Computed values

r2SCAN gives VAuCu2Se4 (P3_1) (temperature: 300) a phonon thermal conductivity κph in the direction where it is highest, from the Boltzmann equation with r2SCAN at 300 K of 1.16 W/(m K), an average lattice thermal conductivity κL at 300 K without isotope scattering (Boltzmann transport equation, r2SCAN) of 1.12 W/(m K), a four-phonon contribution to the total scattering rate of heat-carrying phonons at 300 K (BTE, r2SCAN) of 21.9 %, a phonon mean free path at 50% cumulative lattice thermal conductivity at 300 K (BTE, r2SCAN) of 114.8 nm, a κL along a at 300 K (BTE, r2SCAN) of 1.09 W/(m K) and a r2SCAN lattice thermal conductivity κL in the b direction at 300 K from the phonon Boltzmann equation of 1.09 W/(m K).
r2SCAN+rVV10 gives BaCsP (Pbcn) (temperature: 300) a phonon thermal conductivity κph in the direction where it is highest, from the Boltzmann equation with r2SCAN at 300 K of 0.73 W/(m K), an average lattice thermal conductivity κL at 300 K without isotope scattering (Boltzmann transport equation, r2SCAN) of 0.61 W/(m K), a four-phonon contribution to the total scattering rate of heat-carrying phonons at 300 K (BTE, r2SCAN) of 18.7 %, a phonon mean free path at 50% cumulative lattice thermal conductivity at 300 K (BTE, r2SCAN) of 9.8 nm, a κL along a at 300 K (BTE, r2SCAN) of 0.52 W/(m K) and a r2SCAN lattice thermal conductivity κL in the b direction at 300 K from the phonon Boltzmann equation of 0.58 W/(m K).
r2SCAN+rVV10 gives SnBi2Te4 (R-3m) (temperature: 300) a phonon thermal conductivity κph in the direction where it is highest, from the Boltzmann equation with r2SCAN at 300 K of 1.68 W/(m K), an average lattice thermal conductivity κL at 300 K without isotope scattering (Boltzmann transport equation, r2SCAN) of 1.32 W/(m K), a four-phonon contribution to the total scattering rate of heat-carrying phonons at 300 K (BTE, r2SCAN) of 9.0 %, a phonon mean free path at 50% cumulative lattice thermal conductivity at 300 K (BTE, r2SCAN) of 26.1 nm, a κL along a at 300 K (BTE, r2SCAN) of 1.68 W/(m K) and a r2SCAN lattice thermal conductivity κL in the b direction at 300 K from the phonon Boltzmann equation of 1.68 W/(m K).
r2SCAN+rVV10 predicts that In4TeSe2 (Pnnm) (temperature: 300) has a phonon thermal conductivity κph in the direction where it is highest, from the Boltzmann equation with r2SCAN at 300 K of 0.69 W/(m K), an average lattice thermal conductivity κL at 300 K without isotope scattering (Boltzmann transport equation, r2SCAN) of 0.52 W/(m K), a four-phonon contribution to the total scattering rate of heat-carrying phonons at 300 K (BTE, r2SCAN) of 22.1 %, a phonon mean free path at 50% cumulative lattice thermal conductivity at 300 K (BTE, r2SCAN) of 19.1 nm, a κL along a at 300 K (BTE, r2SCAN) of 0.41 W/(m K) and a r2SCAN lattice thermal conductivity κL in the b direction at 300 K from the phonon Boltzmann equation of 0.47 W/(m K).
r2SCAN predicts that dimagnesium silicate (Mg2SiO4) (Fd-3m) has a phonon thermal conductivity κph in the direction where it is highest, from the Boltzmann equation with r2SCAN at 300 K of 33.37 W/(m K).
r2SCAN+rVV10 gives Mg3AsP (P3m1) (temperature: 300) a phonon thermal conductivity κph in the direction where it is highest, from the Boltzmann equation with r2SCAN at 300 K of 2.10 W/(m K), an average lattice thermal conductivity κL at 300 K without isotope scattering (Boltzmann transport equation, r2SCAN) of 2.07 W/(m K), a four-phonon contribution to the total scattering rate of heat-carrying phonons at 300 K (BTE, r2SCAN) of 12.8 %, a phonon mean free path at 50% cumulative lattice thermal conductivity at 300 K (BTE, r2SCAN) of 11.8 nm, a κL along a at 300 K (BTE, r2SCAN) of 2.02 W/(m K) and a r2SCAN lattice thermal conductivity κL in the b direction at 300 K from the phonon Boltzmann equation of 2.02 W/(m K).
r2SCAN gives chalcopyrite silver gallium ditelluride (temperature: 300) a phonon thermal conductivity κph in the direction where it is highest, from the Boltzmann equation with r2SCAN at 300 K of 1.72 W/(m K), an average lattice thermal conductivity κL at 300 K without isotope scattering (Boltzmann transport equation, r2SCAN) of 1.73 W/(m K), a four-phonon contribution to the total scattering rate of heat-carrying phonons at 300 K (BTE, r2SCAN) of 23.8 %, a phonon mean free path at 50% cumulative lattice thermal conductivity at 300 K (BTE, r2SCAN) of 69.8 nm, a κL along a at 300 K (BTE, r2SCAN) of 1.72 W/(m K) and a r2SCAN lattice thermal conductivity κL in the b direction at 300 K from the phonon Boltzmann equation of 1.72 W/(m K). In the lab, AgGaTe2 (I-42d) shows a thermal conductivity of 1.7 W/(m K) (polycrystal, 300 K).
r2SCAN+rVV10 gives SnHg2Ag3CsAs4Se12 (P1) (temperature: 300) a phonon thermal conductivity κph in the direction where it is highest, from the Boltzmann equation with r2SCAN at 300 K of 0.25 W/(m K), an average lattice thermal conductivity κL at 300 K without isotope scattering (Boltzmann transport equation, r2SCAN) of 0.23 W/(m K), a four-phonon contribution to the total scattering rate of heat-carrying phonons at 300 K (BTE, r2SCAN) of 24.5 %, a phonon mean free path at 50% cumulative lattice thermal conductivity at 300 K (BTE, r2SCAN) of 5.1 nm, a κL along a at 300 K (BTE, r2SCAN) of 0.23 W/(m K) and a r2SCAN lattice thermal conductivity κL in the b direction at 300 K from the phonon Boltzmann equation of 0.23 W/(m K).